[PBE] TbNiCu5 (Pnma, No. 62): mean atomic volume = 14 Å^3/atom
[r²SCAN+D3(BJ)] WNb3Se7Te (P3m1, No. 156), (0001) plane strained biaxially by -0.75%: mean atomic volume = 22 Å^3/atom
[LDA] GaAlNAs (Pmm2, No. 25): mean atomic volume = 16 Å^3/atom
[MACE-MPA-0 (machine-learned potential)] Cd2SnO4 (Pbam, No. 55): mean atomic volume = 13 Å^3/atom; vs experiment: volume 12.51 Å³/atom (diffraction)
[PBEsol] rhombohedral BiFeO3 (R3c, No. 161), (0001) plane strained biaxially by +3.6%: mean atomic volume = 13 Å^3/atom; vs experiment: unstrained BiFeO3 (R3c): volume 12.46 Å³/atom (298 K, diffraction)
[PET-OMat-S (machine-learned potential)] MgCu2 (I4/mmm, No. 139): mean atomic volume = 14 Å^3/atom; vs experiment: MgCu2 (Fd-3m): volume 14.42 Å³/atom (diffraction)
[r2SCAN] gamma-ZrH (P42/mmc, No. 131): mean atomic volume = 13 Å^3/atom; vs experiment: volume 13.01 Å³/atom (diffraction)
[PBE] Sn2C5Si (R3m, No. 160): mean atomic volume = 13 Å^3/atom